kesterite Cu2ZnGeTe4: calculated and measured properties

### Lattice thermal conductivity at 300 K
| source | value | notes |
|---|---|---|
| r²SCAN+rVV10 | 10 W/(m K) | calculated |
| DFT-PBEsol | 10.44 W/(m K) | calculated |
| PET-OMAD-S (machine-learned potential) | 8.24 W/(m K) | calculated |
| DFT (r2SCAN) | 9.48 W/(m K) | calculated |
| expt. | 3.8 W/(m K) | thermal conductivity, 295 K, less the electrons' part, lattice part |